## ScAuIn (space group P63/mmc)
PET-OMat-S (machine-learned potential) results
heat of formation: -0.63 eV atom⁻¹

## RbNaHgF6 (rubidium sodium mercury fluoride) (space group P312)
vdW-DF3-opt1 results
remark: doubtful: it includes the strain energy of another functional's geometry
heat of formation: -1.81 eV atom⁻¹

## Ag2HgSiOTe2Se (space group Cm)
r2SCAN meta-GGA results
heat of formation: -0.44 eV atom⁻¹

## intermetallic MnFe2Co4Pd2 (space group P3m1)
vdW-DF-C09 results
remark: doubtful: it includes the strain energy of another functional's geometry
heat of formation: 0.12 eV atom⁻¹

## ordered InP0.25As0.5Sb0.25 (space group I-42m)
HSE06 hybrid DFT results
remark: doubtful: it includes the strain energy of another functional's geometry
heat of formation: -0.31 eV atom⁻¹

## RuRh4 (space group I4/m)
rVV10 results
remark: doubtful: it includes the strain energy of another functional's geometry
heat of formation: 0.04 eV atom⁻¹

## intermetallic Fe2Au4Pd3 (space group C2/m)
PET-OMat-S (machine-learned potential) results
heat of formation: -0.04 eV atom⁻¹

## Mg4Pd3Au (space group R-3m)
PET-OMAD-S (machine-learned potential) results
heat of formation: -0.67 eV atom⁻¹

## intermetallic Co2AgAl3 (space group P4/mmm)
DFT (PBEsol) results
heat of formation: -0.44 eV atom⁻¹

## intermetallic Cs5Hg19 (space group I4/m)
r2SCAN+SOC results
remark: doubtful: it includes the strain energy of another functional's geometry
heat of formation: -0.27 eV atom⁻¹

## Al3GaSb3As (space group R3m)
DFT (PBEsol) results
heat of formation: -0.16 eV atom⁻¹

## intermetallic GdGa2 (space group P6/mmm)
HSE06 hybrid DFT results
remark: doubtful: it includes the strain energy of another functional's geometry
heat of formation: -0.71 eV atom⁻¹
experiment: formation enthalpy = -218.4 kJ/mol (high-temperature direct synthesis calorimetry)

## Fe5Co4Si3 (iron cobalt silicide) (space group Imm2)
DFT (PBEsol) results
heat of formation: -0.42 eV atom⁻¹

## ordered In0.5Ga0.5GeTe3 (space group P312)
rVV10 results
heat of formation: -0.12 eV atom⁻¹

## PdCu2Sn4 (space group R-3m)
r2SCAN meta-GGA results
heat of formation: -0.10 eV atom⁻¹

## IrAgAuZn6 (space group Cm)
SevenNet-l3i5 (machine-learned potential) results
heat of formation: -0.19 eV atom⁻¹

## Na3Pb2Cl8 (sodium lead chloride) (space group P-1)
PET-MAD-S 1.6 (machine-learned potential) results
heat of formation: -1.57 eV atom⁻¹

## Ta3NbNi2Si4 (space group Cm)
r2SCAN meta-GGA results
heat of formation: -0.71 eV atom⁻¹

## Ti6Ni2N (space group C2/m)
OFR2 results
remark: doubtful: it includes the strain energy of another functional's geometry
heat of formation: -0.69 eV atom⁻¹

## CdSrCa3O5 (cadmium strontium calcium oxide) (space group Cm)
DFT (PBEsol) results
heat of formation: -2.62 eV atom⁻¹

## ordered Sc4AsSe2.5S0.5 (space group Immm)
r2SCAN meta-GGA results
heat of formation: -1.82 eV atom⁻¹

## intermetallic Sc7TiMo2Al6 (space group C2)
r2SCAN meta-GGA results
remark: doubtful: it includes the strain energy of another functional's geometry
heat of formation: -0.39 eV atom⁻¹

## La4Al2O (lanthanum aluminum oxide) (space group I4/mmm)
SevenNet-0 (machine-learned potential) results
heat of formation: -1.03 eV atom⁻¹

## intermetallic Ca2AgCu2 (space group C2/c)
DFT (PBEsol) results
heat of formation: -0.16 eV atom⁻¹